Calculations on a $\mathrm{Te_{Se}}$ center in zinc-blende MgSe (1 in every 27 substituted) with HSE06 yield a calculated largest energy gap near the Fermi level of 3.442 eV and a calculated HOMO-LUMO energy gap ΔE$_{HL}$ of 3.442 eV. Experimentally, undoped MgSe (zinc blende, F-43m) has a band gap of 4.05 eV (300 K).
Calculations on the hexagonal ZrFeSb (11$\bar{2}$0) surface (space group P6$_{3}$mc) (film 10.8 angstroms in thickness) with r2SCAN yield a total magnetic moment per atom of 0.59 Bohr magnetons per atom.
With TM, we obtain for a $\mathrm{Nb_{V}}$ center in cubic VPt$_{3}$ (space group Pm$\bar{3}$m) (1 in every 8 substituted) (remark: doubtful: it includes the strain energy of another functional's geometry) a substitution energy E$_{sub}$ of -0.62 eV.
With PBEsol, we obtain for the layered perovskite Sr$_{2}$RuO$_{4}$ (1 0 0) surface (space group I4/mmm) (film 3.8 angstroms in thickness) a surface formation energy of 0.94 J m-2.
Calculations on monoclinic Sr$_{3}$V$_{2}$O$_{8}$ (space group C2) with PBEsol yield a unit cell dimension a of 9.665 Å, a unit cell dimension b of 5.570 Å, a unit cell dimension c of 7.399 Å, a ρ of 4.562 g/cm3, an avg. NN distance r$_{NN}$ of 1.878 Å and a β (conventional cell) of 115.8 °.
Calculations on NaBeP (space group P4/nmm) with PBEsol yield a Debye temperature derived from elastic moduli of 543.7 K.
With PET-OMat-S (machine-learned potential), we obtain for the orthorhombic Ti$_{3}$ZnAl (0 0 1) surface (space group Cmcm) (film 7.8 angstroms in thickness) a surface formation energy of 1.65 J m-2.
Calculations on Cl substituting for P (6-fold site) in WP2 (space group C2/m) (1 in 24) with optPBE-vdW yield an average DOS within approximately ±0.4 eV of the Fermi level of 0.385 states/eV per atom.
With r²SCAN-L, we obtain for a $\mathrm{Zr_{Cr}}$ center in L12 CrPt$_{3}$ (space group Pm$\bar{3}$m) (1 in every 8 substituted) (remark: doubtful: it includes the strain energy of another functional's geometry) a substitution energy E$_{sub}$ of -2.95 eV.
Calculations on the (110) surface of CsVSe3 (space group C2221) (19.4 Å film) with HSE06 yield a calculated band gap E$_{g}$ of 0.00 eV.
With PBEsol, we obtain for the tetragonal VSn$_{2}$ (1 0 1) surface (space group I4/mcm) (film 10.3 angstroms in thickness) a calculated band gap E$_{g}$ of 0.00 eV.
Calculations on ZrTeS4 (space group C2/m) with r²SCAN+D3(BJ) (remark: doubtful) yield an average electron effective mass of 0.27 mₑ.
With HSE06, we obtain for tetragonal Sc$_{2}$As (space group P4/nmm) an average DOS within approximately ±0.4 eV of the Fermi level of 0.542 states/eV per atom.
With r²SCAN+rVV10, we obtain for a $\mathrm{Au_{Sn}}$ center in rhombohedral CaSnO$_{3}$ (space group R$\bar{3}$) (with 25% gold) a net μ$_{spin}$ per cell of 1 μB and a maximum atom-resolved spin moment of 0.355 μB.
Calculations on the (101) surface of Ti2Cr (space group I4/mmm) (5.8 Å film) with LDA yield a work function Φ of 3.35 eV.
With HSE12s, we obtain for Zr2AgS4 (space group I41/amd) an average DOS within approximately ±0.4 eV of the Fermi level of 0.353 states/eV per atom.
With PBEsol, we obtain for a $\mathrm{Al_{Ge}}$ center (4-fold site) in tetragonal CeIrGe$_{3}$ (space group I4mm) (1 in every 15 substituted) (remark: doubtful) a net μ$_{spin}$ per cell of 2.441 μB.
With LDA, we obtain for Ti4CrGa3 (space group I4/mmm) an average DOS within approximately ±0.4 eV of the Fermi level of 0.848 states/eV per atom.
Calculations on the (100) surface of Ta2Si (space group I4/mcm) (9.2 Å film) with PBEsol yield a work function Φ of 3.87 eV.
With PBEsol, we obtain for a $\mathrm{Nb_{Fe}}$ center (next to 2 Fe and 6 Si) in trigonal Fe$_{2}$Si (space group P$\bar{3}$m1) (1 in every 24 substituted) an average DOS within approximately ±0.4 eV of the Fermi level of 0.731 states/eV per atom, a spin polarisation near the Fermi level of 10.90 %, a net μ$_{spin}$ per cell of 25.05 μB and a maximum atom-resolved spin moment of 2.564 μB.
With PBEsol+D3(BJ), we obtain for a neutral $\mathrm{Se_{Te}}$ center (site 4 of 4) in orthorhombic Hg$_{3}$Zn$_{2}$SeTe$_{4}$ (space group Imm2) (30-atom supercell, elemental reference states) (remark: doubtful: it includes the strain energy of another functional's geometry) an E$_{form}$ of -0.10 eV.
Calculations on a film with its surfaces parallel to the (010) planes of ReFeP (with a thickness of about 8 Å) with MS-PBEl yield an average DOS within approximately ±0.2 eV of the Fermi level of 0.697 states/eV per atom, a spin polarisation near the Fermi level of -10.98 % and a maximum atom-resolved spin moment of 1.901 μB.
With PBEsol, we obtain for tetragonal UCuPO (space group P4/nmm) an average volume per atom of 13.9 Å^3/atom. When it is measured, the volume is 14.70 Å³/atom (153 K, diffraction).
With r2SCAN, we obtain for a neutral Sb-on-Te antisite in Sb3Te2 (space group R-3m) (65-atom cell) an average outward displacement of the defect's nearest neighbors of -0.044 Å and a largest displacement of a host atom of 0.080 Å.
Calculations on Se substituting for B in YB6 (space group Pm-3m) (1 in 24) with HISS (remark: doubtful) yield an average DOS within approximately ±0.4 eV of the Fermi level of 0.114 states/eV per atom.
With PBEsol, we obtain for the (110) surface of NiZnAl4 (space group I41/amd) (10.2 Å film) a work function Φ of 4.52 eV.
Calculations on the (11-20) surface of Be6NiZn (space group R-3m) (3.7 Å film) with SG4 yield an average DOS within approximately ±0.2 eV of the Fermi level of 0.356 states/eV per atom.
With r2SCAN, we obtain for a $\mathrm{As_{S}}$ center (site 2 of 2) in monoclinic ordered SrS$_{0.8}$Se$_{0.2}$ (space group C2/m) (1 in every 12 substituted) (remark: doubtful: two programs disagree under PBEsol) a maximum atom-resolved spin moment of 0.612 μB.
With PBEsol, we obtain for a neutral $\mathrm{Cu_{i}}$ center in monoclinic MoSi$_{2}$O$_{6}$ (space group C2/c) (36-atom simulation cell) (remark: doubtful) a net μ$_{spin}$ per cell of 0.931 μB.
Calculations on the orthorhombic VWAsP (0 1 0) surface (space group Pmn2$_{1}$) (film 17.1 angstroms in thickness) with rMS-RPBEl yield a work function Φ of 4.64 eV.
With r2SCAN, we obtain for the (110) surface of LaNiBi (space group F-43m) (11.7 Å film) a surface formation energy of 0.95 J m-2.
With PBEsol+D3, we obtain for the monoclinic In$_{3}$GaPAs$_{3}$ (0 1 0) surface (space group Cm) (film 4.2 angstroms in thickness) a calculated band gap E$_{g}$ of 1.71 eV.